First-principles data

At the DFT (PBEsol) level, Ti4AlN3 MAX phase (biaxial ε_∥ = +1%, (0001) plane) shows a cell volume per atom of 11 Å³/atom. In the lab, unstrained Ti4AlN3 (P63/mmc) shows a volume of 11.33 Å³/atom (diffraction).
At the DFT (PBEsol) level, Li2NiW2O8 (space group P-1) (-1% biaxial strain in the (010) plane) shows a distance from nickel to the furthest atom in its first coordination sphere of 2.108 angstrom and a strain perpendicular to the (010) plane of 0.782 %.
At the DFT (PBEsol) level, cesium platinum carbide (Cs2PtC2) (space group P-3m1) (uniaxially strained by +1.5% along [0001]) shows a min. optical phonon freq. at Γ (imag. as negative) of 27.54 1/cm, an average high-frequency dielectric constant of 6.827 and a zero-frequency electronic refractive index (directional average) of 2.613.
At the SevenNet-0 (machine-learned potential) level, InAl3P2As2 (space group Pm) (biaxial ε_∥ = +0.8%, (001) plane) shows an E(ε) − E(0) of 1.240 meV atom⁻¹ and a direction-averaged in-plane stress σ_ip (positive for tension) of 1.054 GPa.
According to MACE-MPA-0 (machine-learned potential), WSiO4 (space group I-4m2) has a min. optical phonon freq. at Γ (imag. as negative) of -36.51 1/cm.
At the PET-OMAD-S (machine-learned potential) level, AgLiClBr (space group P3m1) (biaxial ε_∥ = +3%, (10-10) plane) shows an E(ε) − E(0) of 3.175 meV atom⁻¹ and a direction-averaged in-plane stress σ_ip (positive for tension) of 0.725 GPa.
At the PBE+D3(BJ) level, indium copper oxide (In3Cu5O4) (space group C2/m) (remark: doubtful: it includes the strain energy of another functional's geometry) shows a heat of formation of -0.3 eV/atom.
According to PBE+D3(BJ), W3ReSe2Te6 (space group Pm) has a density of states N(E) averaged over approximately E_F ± 0.4 eV of 0.349 states/eV per atom.
According to WC, Sc2PtCdZn2 intermetallic (space group Amm2) has a density of states N(E) averaged over approximately E_F ± 0.4 eV of 0.739 states/eV per atom.
At the DFT (PBE) level, manganese zirconium silicide (Mn4Zr2Si5) (space group Ibam) shows a magnetic moment of 0.0 μB per atom.
At the DFT (PBEsol) level, M′-NdTaO4 (biaxial ε_∥ = +2%, (010) plane) shows a distance from tantalum to the furthest atom in its first coordination sphere of 2.205 angstrom and a strain perpendicular to the (010) plane of -2.612 %.
At the DFT (PBEsol) level, Cd5S3Se2 (space group R3m) (uniaxially strained by +0.75% along [0001]) shows an average lateral strain of -0.237 %.
According to DFT (PBE), titanium nickel silicide (TiNiSi4) (space group Amm2) (pressure: 8 GPa) has a density of states N(E) averaged over approximately E_F ± 0.2 eV of 0.557 states/eV per atom.
According to DFT (PBEsol), V2CSi (space group Pmmn) (pressure: 3 GPa) (remark: doubtful: it relaxed to a cell whose proportions differ from the given one's by over 8%) has a cell volume per atom of 11 Å³/atom.
According to r2SCAN+D3(BJ), HfSn3S8 (space group P-4m2) (at 1.5 GPa) has a calculated electronic band gap of 0.0 eV.
According to PET-MAD-S 1.6 (machine-learned potential), titanium aluminum carbide (Ti2Al3C4) (space group P63/mmc) (biaxial ε_∥ = +0.5%, (11-20) plane) has a cell volume per atom of 11 Å³/atom.
At the DFT (PBEsol) level, manganese zinc oxide (MnZnO2) (space group Cm) shows a heat of formation of -1.4 eV/atom.
According to DFT-LDA, cubic PdSe2 has a cell volume per atom of 19 Å³/atom. In the lab, PdSe2 (Pbca) shows a volume of 21.20 Å³/atom (diffraction).
At the DFT (PBEsol) level, Mg3SeTe2 (space group P3m1) shows a density ρ of 3.652 g/cm³, a mean distance to the closest neighbouring atom of 2.683 angstrom, a lattice parameter a of 4.450 angstrom, a lattice parameter c of 21.59 angstrom and a ⟨d⟩ from the Mg site to its 4 NNs of 2.720 angstrom.
At the PET-OMat-S (machine-learned potential) level, TiRuNiAl (space group P4mm) shows an elastic constant C44 of 78.39 GPa, a ν_H of 0.288, a longitudinal sound speed in the polycrystalline material of 6.401 km/s, a polycrystalline transverse sound velocity of 3.493 km/s and an elastic Debye temperature θ_D of 486.3 K.
At the DFT (PBE) level, Zr3NbO8 (space group Amm2) (remark: doubtful) shows a density of states N(E) averaged over approximately E_F ± 0.4 eV of 0.302 states/eV per atom.
According to DFT (PBE), PtCrO2 (space group C2/m) (+1.5% uniaxial strain along [001]) has a density of states N(E) averaged over approximately E_F ± 0.4 eV of 0.200 states/eV per atom, a largest local magnetic moment (spin contribution) of 2.664 μB, an E(ε) − E(0) of 2.683 meV atom⁻¹ and a longitudinal stress in uniaxial tension (+) or compression (−) of 5.443 GPa.
According to DFT (PBE), FePt2Ni (space group P4/mmm) has a heat of formation of -0.2 eV/atom.
At the DFT (PBEsol) level, yttrium iron boride (Y3FeB7) (space group Cmcm) shows a density of states N(E) averaged over approximately E_F ± 0.4 eV of 0.280 states/eV per atom.
At the DFT (PBE) level, scandium gallium nitride (ScGaN2) (space group P4/mmm) (in the ScAlN2 lattice) shows a modulus of rigidity (Hill average) of 155.6 GPa, an E_Hill of 385.7 GPa, an elastic constant C11 of 476.3 GPa, an elastic constant C12 of 110.0 GPa, an elastic constant C13 of 157.2 GPa and an elastic constant C33 of 419.7 GPa.
According to DFT (PBEsol), tungsten aluminum carbide (W3AlC2) (space group P63/mmc) has a density of states N(E) averaged over approximately E_F ± 0.4 eV of 0.655 states/eV per atom, a modulus of rigidity (Hill average) of 108.5 GPa, an E_Hill of 285.0 GPa, an elastic constant C11 of 395.7 GPa, an elastic constant C12 of 171.0 GPa and an elastic constant C13 of 188.9 GPa.
At the DFT-LDA level, Ga3P2As (space group Cc) (biaxial ε_∥ = -3%, (001) plane) (remark: doubtful) shows an electron effective mass m* of 0.23 m_0.
At the DFT (PBE) level, YNbPtZn intermetallic (space group Pm) shows a cell volume per atom of 20 Å³/atom.
According to GFN1-xTB (tight binding), β-Sn (space group I41/amd) has a cell volume per atom of 22 Å³/atom. When it is measured, the volume is 27.05 Å³/atom (diffraction).
According to DFT (PBE), tantalum sulfide (TaS4) (space group P4/mcc) has a min. optical phonon freq. at Γ (imag. as negative) of 124.7 1/cm.
At the SevenNet-l3i5 (machine-learned potential) level, Cu2In2S3Se (space group C2) shows a modulus of rigidity (Hill average) of 20.26 GPa, an E_Hill of 54.79 GPa, a ν_H of 0.352, a longitudinal sound speed in the polycrystalline material of 4.262 km/s, a polycrystalline transverse sound velocity of 2.036 km/s and an elastic Debye temperature θ_D of 241.2 K.
According to DFT (PBEsol), Mg2Cu2SiGeO8 (space group Imm2) (ε_biax = +3.6% in the (100) plane, all other strains zero) has a magnetic moment of 0.1 μB per atom.